compound, symmetry, system, functional, calculated energy band gap [eV], experiment
ZnN2O6, Pa-3, "-2.4% uniaxial strain along [110], other dimensions held", HSE06@PBE, 5.47, -
Ga2AlN3, "P3m1, no. 156", -, PBE0, 4.52, "Ga2AlN3 (alloy, P63mc): band gap = 4.09 eV (film, photoluminescence peak)"
NbPt4Se8Te2, "P3m1, no. 156", "biaxial ε∥ = +2.4%, (0001) plane", HSE06+D3(BJ), 0.00, -
Sn2SeTe, Pmn21, -, r2SCAN+rVV10, 0.56, -
Ru6PtNi2, "P-3m1, no. 164", pressurized to 1.5 GPa, DFT-LDA, 0.00, -
sodium aluminum fluoride (Na3AlF6), "I4/mmm, no. 139", -, r2SCAN0, 8.61, -
Ta2Co, "I4/mcm, no. 140", "ε_[001] = +1.6%, uniaxial", OFR2, 0.00, "unstrained Ta2Co (C16, I4/mcm): band gap = 0 eV (a metal, no gap)"
MgBeHg4S6, Cm, -, r2SCANh, 1.63, -